| formula | symmetry | functional | result | measured |
|---|---|---|---|---|
| Cs2Pt(IO3)6 | R-3 | r²SCAN | me* 14.00 m_e | - |
| Ga4Au3RhSr2 | P-4m2 | r²SCAN | volume-specific absorption cross-section σ_abs/V of a small sphere in H₂O (400–700 nm) 24 μm²/μm³; volume-specific absorption cross-section σ_abs/V of a small sphere in H₂O (700–1350 nm) 4.4 μm²/μm³ | - |
| Yb(NH2)2 | I41/amd | r²SCAN | total spin mag. moment incl. SO coupling 0.03 μB per formula unit | - |
| AlIn2Sr8 | Immm | r²SCAN | mean atomic volume 39.8 Å^3/atom | - |
| Rb4O6 | P1 | HSE06 | calculated band gap in one spin channel 5.03 eV | - |
| TiNi12 | I4/mmm | r²SCAN | elastic stiffness constant C11 348 GPa; elastic stiffness constant C12 131 GPa; elastic stiffness constant C13 142 GPa; elastic stiffness constant C33 317 GPa; elastic stiffness constant C44 69.3 GPa; elastic stiffness constant C66 55.5 GPa | - |
| TlSe3 | Aea2 | r²SCAN+rVV10 | mean atomic volume 28.1 Å^3/atom | - |
| Ca7Sn3N2 | Cmmm | r²SCAN | interband contribution to ε2 at 0.5 eV 13; interband contribution to ε2 at 0.75 eV 5.5; interband contribution to ε2 at 1 eV 5.4; interband contribution to ε2 at 1.25 eV 7.7; interband contribution to ε2 at 1.5 eV 16; interband contribution to ε2 at 2 eV 11 | - |
| Cu2SrF11 | I4/mcm | r²SCAN shifted to the HSE06 gap | calculated absorption threshold measured from the band-gap energy 0.09 eV; direct absorption edge (α = 10 μm⁻¹) 2.70 eV; α_dir(589 nm) 0.00 per μm; ideal solar cell efficiency for a 0.5 μm thick absorber with direct absorption only 11.7 % | - |
| HfLa2Cs2S6 | C2/m | r²SCAN+rVV10 | abs(CQ) for La 38.7 MHz; max. NQR freq. (La) 8.29 MHz; zz component of the Hf electric-field-gradient tensor in its principal axis system -2.09 ×10²¹ V/m²; η of the EFG at Hf 0.06; abs(CQ) for Hf 170 MHz; max. NQR freq. (Hf) 36.4 MHz | - |
| CaSrCs2Br6 | Fm-3m | r²SCAN+rVV10 | electron density-of-states effective mass 0.36 m_e; conduction band effective density of states Nc at room temperature 5.4e+18 per cm³; energy difference between the first and second conduction bands 0.36 eV; hole eff. mass 2.0 m_e; valence band DOS mass 7.6 m_e; effective valence band density of states (300 K) 5.2e+20 per cm³ | - |
| FeYbO4 | I4_1/amd | r²SCAN+U | DOS at the Fermi level (SOC included) 1.00 per eV per atom | - |
| V2Bi5O12 | C2 | HSE06 | calculated bandgap energy 2.57 eV | - |
| MnTmCsTe3 | Cmcm | r²SCAN+rVV10 | tellurium 5s band centre (filled states only, valence band top at zero) -10.40 eV; 5p orbital population per Te atom (occupied states) 4.8; tellurium 5p band centre (filled states only, valence band top at zero) -1.85 eV | - |
| SnPdBiO6 | P-31c | r²SCAN | volume-specific absorption cross-section σ_abs/V of a small sphere in H₂O (400–700 nm) 11 μm²/μm³; volume-specific absorption cross-section σ_abs/V of a small sphere in H₂O (700–1350 nm) 5.9 μm²/μm³ | - |
| Pd2CoTa | Amm2 | r²SCAN | net magnetic moment μ 0.00 Bohr magnetons per atom | - |
| Sn2In2Sr3 | C2/m | r²SCAN | average volume of strontium atoms by Bader partitioning 22.7 Å³; average volume of indium atoms by Bader partitioning 37.1 Å³; average volume of tin atoms by Bader partitioning 48.4 Å³ | - |
| Pt3NiCo2 | Cmmm | r²SCAN | net magnetic moment μ 1.04 Bohr magnetons per atom | - |
| Ga2NbTi3N2 | P3m1 | r²SCAN | zz component of the Nb electric-field-gradient tensor in its principal axis system 2.78 ×10²¹ V/m²; η of the EFG at Nb 0.00; abs(CQ) for Nb 21.5 MHz; max. NQR freq. (Nb) 3.59 MHz | - |
| Y5Te6 | C2/m | r²SCAN+rVV10 | resistivity–mean free path product along the worst axis 26.3 ×10⁻¹⁶ Ω m² | - |
| ZrNbO4 | P21/c | HSE06 | calculated minimum vertical gap between the valence and conduction bands 1.41 eV | - |
| InSe2 | C2/m | r²SCAN+rVV10 | elastic stiffness constant C44 10.3 GPa; elastic stiffness constant C55 11.8 GPa; elastic stiffness constant C66 9.2 GPa; elastic stiffness constant C15 -0.1 GPa; elastic stiffness constant C25 -0.6 GPa; elastic stiffness constant C35 2.0 GPa | - |
| Ga3OsBa | Pm-3m | r²SCAN | ΔEf -0.47 eV atom⁻¹ | - |
| ZnNb3N | Cmcm | r²SCAN | volume-specific absorption cross-section σ_abs/V of a small sphere in H₂O (400–700 nm) 12 μm²/μm³; volume-specific absorption cross-section σ_abs/V of a small sphere in H₂O (700–1350 nm) 4.3 μm²/μm³ | - |
| La2S3 | I-42d | r²SCAN+rVV10 | mean atomic volume 24.9 Å^3/atom | La2S3 (Pnma): volume 25.78 Å³/atom (diffraction) |
| La6GeS5 | C2/m | r²SCAN+rVV10 | Drude plasma energy ħΩ_p 4.24 eV; root mean square (RMS) electron velocity on the Fermi surface 6.41 ×10⁵ m/s; ρ·λ 18.1 ×10⁻¹⁶ Ω m²; minimum plasma frequency 4.14 eV; maximum plasma frequency 4.37 eV; ρ0λ along the best axis 17.2 ×10⁻¹⁶ Ω m² | - |
| ZnK2SbH | P2_1/m | r²SCAN+rVV10 | mean atomic volume 28.3 Å^3/atom | - |
| K3Sb2(NO3)2F7 | C2/m | r²SCAN | conduction-band effective mass along b 1.1 m_e | - |
| Co2Fe3 | I4/mmm | r²SCAN | logarithmic volume derivative of the magnetic moment 0.36; incompressibility K 198 GPa | - |
| HfCe2Rb3Se6 | C2/m | r²SCAN+rVV10 | DOS at the Fermi level (SOC included) 0.50 per eV per atom | - |
| CrNi2Cu | P4/mmm | r²SCAN | ΔEf 0.02 eV atom⁻¹ | - |
| C14H9Cl2N | P-1 | r²SCAN+rVV10 | 3p orbital population per Cl atom (occupied states) 5.1; chlorine 3p band centre (filled states only, valence band top at zero) -3.22 eV | - |